First-principles data

PBE+D3(BJ) run on BiInSb4Te9 [Cm], sheet, 2 layers finished: calculated smallest direct gap = 0.457 eV
r²SCAN+D3(BJ) run on magnesium aluminum hydride (MgAl₂H₈) [P-3m1, no. 164] finished: calculated smallest direct gap = 5.608 eV
HSE06@PBE run on CdHgS2 [Pmn21], (100) surface, 6.3 Å film finished: calculated smallest direct gap = 2.549 eV
WC run on KCaCO3F [P-6m2] finished: calculated smallest direct gap = 4.532 eV
WC run on ZnSeO4 [P2/c], (001) surface, 7.2 Å film (remark: doubtful: the cells may differ in a second way, such as a distortion that only some of them made, so their differences needn't come from the stated change) finished: calculated smallest direct gap = 2.439 eV
PBEsol run on In3Ga2AlP6 [C2], (100) surface, 12.0 Å film finished: calculated smallest direct gap = 1.221 eV
HSE06@PBE run on InGaSe2 [R3m], sheet, 3 layers finished: calculated smallest direct gap = 1.375 eV
r²SCAN+rVV10 run on Al2NP [P3m1], (11-20) surface, 7.0 Å film finished: calculated smallest direct gap = 1.939 eV
HSE06 run on ZnPbSSe [P3m1, no. 156] (remark: doubtful: the gap is so narrow that the bands may be crossed or inverted) finished: calculated smallest direct gap = 1.209 eV
HSE06@PBE run on (11-20)-oriented HfAl₂CdO₆ surface [P-3m1, no. 164], film 3.4 angstroms in thickness finished: calculated smallest direct gap = 4.462 eV
r²SCAN run on sodium hexafluorobismuthate (NaBiF₆) [Fm-3m, no. 225], (001) slab, film 13.0 angstroms in thickness finished: calculated smallest direct gap = 3.643 eV
HSE06 run on SnSiO4 [Cmmm] finished: calculated smallest direct gap = 4.024 eV
PBE0@PBE run on (010)-oriented AlIn₂P₂As surface [Cm, no. 8], film 8.2 angstroms in thickness finished: calculated smallest direct gap = 2.833 eV
r²SCAN run on ZrTiO4 [Pmma], (100) surface, 7.8 Å film finished: calculated smallest direct gap = 3.306 eV; vs observed: bulk ZrTiO4 (alloy, Pbcn): band gap 3.65 eV (diffuse reflectance at room temperature)
rSCAN run on (100)-oriented InYN₂ surface [P4/nmm, no. 129], film 8.6 angstroms in thickness finished: calculated smallest direct gap = 0.183 eV
r²SCAN+D3(BJ) run on alpha-cristobalite-like CO2 [P41212], (001) surface, 12.7 Å film finished: calculated smallest direct gap = 6.478 eV